{"compound": "rhombohedral RbBe₂BO₃F₂", "space_group": "No. 167", "experiment": "RbBe2BO3F2 (R32): optical gap 7.75 eV (UV absorption edge)", "method": "DFT (r2SCAN)", "calculated least direct gap [eV]": 6.75}
{"compound": "monoclinic CrTiO₃ (chromium titanium oxide)", "space_group": "No. 9", "method": "r2SCAN+U+rVV10", "remark": "the magnetic order is undecided", "largest atomic moment [μB]": 2.36, "magnetisation [T]": 0.46, "lead of parallel spins over the best other order [meV per magnetic atom]": -42}
{"compound": "trigonal La₂PBr₂", "space_group": "No. 164", "method": "r2SCAN+rVV10", "density [g/cm³]": 4.95, "energy above competing phases [meV/atom]": -29, "cohesive energy [eV/atom]": 5.07, "states at Fermi level [per eV per atom]": 0.33}
{"compound": "rhombohedral Mn₃FeGe₄ (manganese iron germanide)", "space_group": "No. 146", "method": "DFT (PBE)", "largest atomic moment [μB]": 2.05, "magnetisation [T]": 0.79, "size of the spin polarisation at Fermi level [%]": 60, "lead of parallel spins over the best other order [meV per magnetic atom]": 49}
{"compound": "rhombohedral Rb₃LuCl₆ (rubidium lutetium chloride)", "space_group": "No. 167", "method": "DFT (PBE)", "formation energy [eV per atom]": -2.2}
{"compound": "rhombohedral Na₃Ca₂Ti₃O₈ (sodium calcium titanium oxide)", "space_group": "No. 166", "method": "DFT (r2SCAN)", "net magnetic moment [μB per atom]": 0.0}
{"compound": "tetragonal CoNbBC", "space_group": "No. 129", "method": "DFT (PBE)", "net magnetic moment [μB per atom]": 0.0}
{"compound": "tetragonal KNiCoF₆ (potassium nickel cobalt fluoride)", "space_group": "No. 129", "method": "r2SCAN+U", "largest atomic moment [μB]": 3.07, "magnetisation [T]": 0.00, "lead of parallel spins over the best other order [meV per magnetic atom]": -134}
{"compound": "orthorhombic CsMn₃CdAs₃ (cesium manganese cadmium arsenide)", "space_group": "No. 17", "method": "DFT (r2SCAN)", "calculated band gap [eV]": 0.9}
{"compound": "tetragonal Li₅GaSe₄ (lithium gallium selenide)", "space_group": "No. 111", "experiment": "Li5GaSe4 (monoclinic Li5GaS4-type, P21/m): band gap 3.2 eV (powder, diffuse reflectance spectroscopy)", "method": "HSEsol", "calculated least direct gap [eV]": 3.23, "density [g/cm³]": 3.41, "energy above competing phases [meV/atom]": 23}
{"compound": "Ni6CuBe2", "space_group": "Immm", "method": "DFT (r2SCAN)", "largest atomic moment [μB]": 0.43, "magnetisation [T]": 0.29, "size of the spin polarisation at Fermi level [%]": 54, "lead of parallel spins over the best other order [meV per magnetic atom]": 15}
{"compound": "tetragonal Ru₄GdSi₃B", "space_group": "No. 129", "method": "DFT (PBE)", "volume [Å³ per atom]": 14}
{"compound": "orthorhombic ScMg₃BN₄", "space_group": "No. 63", "method": "DFT (r2SCAN)", "formation energy [eV per atom]": -1.2}
{"compound": "SrPtO3", "space_group": "Cmcm", "method": "vdW-DF3-opt2", "volume [Å³ per atom]": 12}
{"compound": "orthorhombic Sr₂Mn₂O₅ (strontium manganese oxide)", "space_group": "No. 55", "method": "DFT (r2SCAN)", "formation energy [eV per atom]": -2.6}
{"compound": "orthorhombic HfCl₂ (hafnium chloride)", "space_group": "No. 62", "method": "DFT (PBE)", "net magnetic moment [μB per atom]": 0.0}